DFT results

compound & symmetry & system & theory & λ$_{ep}$ & experiment \\
\hline
LiPd2Si & Fm-3m & spin-orbit: if heavy & linear response in r2SCAN & 0.50 & electron–phonon coupling constant 0.49 (full Heusler L21, ceramic, by McMillan's formula, heat capacity with McMillan formula) \\
Sc$_{4}$O$_{3}$N & R$\bar{3}$m & - & linear response in r2SCAN & 0.70 & - \\
Y4Be4Al3Si & P-6m2 & spin-orbit: if heavy & linear response in r2SCAN & 0.79 & - \\
HoRuB$_{2}$ & Pnma & - & linear response in r2SCAN & 1.18 & - \\
ZnAl$_{4}$ & I4/m & spin-orbit: if heavy & linear response in r2SCAN & 0.43 & - \\
L12 ScAl3 & Pm-3m & spin-orbit: if heavy & linear response in r2SCAN & 0.20 & - \\
Ba$_{3}$Ga$_{2}$Ge$_{4}$ & P$\bar{6}$2m & - & linear response in r2SCAN & 0.50 & - \\
Nb$_{2}$Ge & I4/mcm & - & linear response in PBEsol & 0.64 & - \\
Mo$_{4}$TcGeB$_{2}$ & I4/mcm & - & linear response in r2SCAN & 1.27 & - \\
ScPtSi & Pnma & - & linear response in r2SCAN & 0.40 & - \\
TiNb$_{4}$O$_{5}$ & P4/mmm & - & linear response in PBEsol & 0.40 & - \\
Ti2Nb2C3Cl2 & R-3m & - & linear response in r2SCAN & 0.81 & - \\
ScZr$_{2}$ & Cmcm & - & linear response in r2SCAN & 0.43 & - \\
zirconium monoarsenide (ZrAs) & Fm$\bar{3}$m & - & linear response in r2SCAN & 0.91 & - \\
Nb5MoB12 & P6/mmm & - & linear response in PBEsol & 1.08 & - \\
Cu$_{14}$GaGe & Amm2 & - & linear response in r2SCAN & 0.27 & - \\